First-principles data

r2SCAN+U run on YCrGeO5 [Pbam] finished: largest local moment = 2.37 μB, net magnetization = 0.00 T, energy by which FM order is favored over the best competing order = -38 meV per magnetic atom
r2SCAN, with independent particles run on YMgCo2Ni2 [Imm2] finished: optical constant k of the film at 365 nm = 2.37, film refractive index at 365 nm = 2.07
r2SCAN+rVV10 run on Ge2SbTe4 [C2/m] finished: hyperbolic bandwidth = 0.00 eV, chroma C* = 3, L* value = 81.2, a* (+ red, − green) = -2, CIELAB b* = -2, minimum plasma energy over polarizations = 2.72 eV
r2SCAN, of the electrons alone, at long wavelengths run on Y7ScO12 [C2/c] finished: double refraction = 0.004, refractive index = 1.953
r²SCAN run on Sc3PS2 [Immm], (103)-oriented surface finished: surface energy = 0.72 J/m2
r²SCAN run on CsCl-type CaPd, (221)-oriented surface finished: work function = 3.02 eV
r2SCAN+rVV10 run on Mg3Te2Se [R-3m] finished: net magnetic moment μ = 0.00 μB/atom
r²SCAN run on ZrFeCo [Imma], (013) surface finished: work function = 4.04 eV
r²SCAN run on Nb4AlC3 [P63/mmc] finished: principal plasma energy ratio ħω_p,mid/ħω_p,max = 1, solar absorptance of a flat surface = 45 %, visible light transmittance of a film 200 nm thick = 0.00 %, localised surface plasmon Q factor (−ε1/ε2) for 555 nm light = 0.00, reflectance R at λ = 555 nm = 56 %, reflectance difference between polarizations at 555 nm = 7 points
r²SCAN run on Sr3RuO6 [P21/c], (11-1)-oriented surface finished: surface energy = 0.86 J/m2
HSE06 run on Ca3Al2O6 [I4/mmm] finished: calculated lowest direct bandgap = 4.40 eV
r²SCAN run on Zr2Si (dizirconium silicide) [I4/mcm] finished: RMS Fermi velocity vF,rms = 4.59 10⁵ m/s
r2SCAN, from the optical spectrum run on PaMg2Rh3 [Cmmm] finished: plasma frequency ωp of the free electrons = 3.22 eV
perturbation theory (r2SCAN) run on orthorhombic Sr2Ge [Pnma] finished: ε∞ (AMSET input) = 12.8
r²SCAN run on MnSc4S7 [Cm] finished: shear modulus G = 44 GPa, E = 113 GPa
r²SCAN run on AcMg2Cu [Cmcm] finished: shear modulus G = 25 GPa, E = 62 GPa
r²SCAN run on Hf5Te4 [I4/m] finished: mean atomic volume = 24.2 Å3/atom
r²SCAN run on Y5Mo2O12 [C2/m] finished: mean atomic volume = 13.2 Å3/atom; vs measured: volume 13.10 Å³/atom (diffraction)
r2SCAN+rVV10 run on MgZn2Te3 [Cmc21], (010)-oriented surface finished: surface energy = 0.40 J/m2
HSE06 run on AgBTe2 [I-42d] finished: calculated lowest direct bandgap = 1.89 eV, calculated E_gap with SO coupling = 1.71 eV
r²SCAN run on Ni5Os2 [C2/c] finished: bulk modulus B0 = 282 GPa
HSE06 run on MgBe2As2 [P-3m1] finished: E_form = -0.43 eV per atom
r²SCAN run on Sr2Sn3O8 [C2/m] finished: E_form = -2.32 eV per atom
r2SCAN+rVV10 run on Hf3GeO8 [I-42m] finished: E_form = -3.37 eV per atom